Simulation summary

1. α-rhombohedral B, -0.75% [11-20] uniaxial strain: PBEsol volume 7.1 Å³ per atom [experiment: unstrained B (R-3m): volume 7.32 Å³/atom (diffraction)]
2. rhombohedral Cu2Sc2C [R-3m], cell parameters taken from Sc2Ag2C: vdW-DF-cx density of states within about 0.2 eV of the Fermi level 0.489 states/eV per atom
3. tetragonal PtNb [P4/mmm]: r²SCAN lowest optical phonon at the zone centre (negative if imaginary) 138.7 cm⁻¹
4. tetragonal Be4CsP3 [P4/mmm]: PBEsol elastic constant C13 25.63 GPa, elastic constant C33 89.86 GPa, elastic constant C44 40.19 GPa, Poisson's ratio (Hill average) 0.189, longitudinal speed of sound in a polycrystal 5.925 km/s, transverse speed of sound in a polycrystal 3.668 km/s
5. hexagonal TaSi [P-6m2]: PBEsol volume 15.6 Å³ per atom
6. rutile GeO2 [P42/mnm], -1% biaxial strain in the (110) plane: LDA energy relative to the unstrained cell 3.912 meV/atom, mean in-plane stress, positive in tension -6.811 GPa
7. rhombohedral Ti2ScNaO6 [R3]: PBEsol+DMFT computed band gap 4.65 eV
8. monoclinic Ge3O4 [P2_1/c], +0.75% [001] uniaxial strain: DD-RSH-CAM computed smallest direct gap 3.977 eV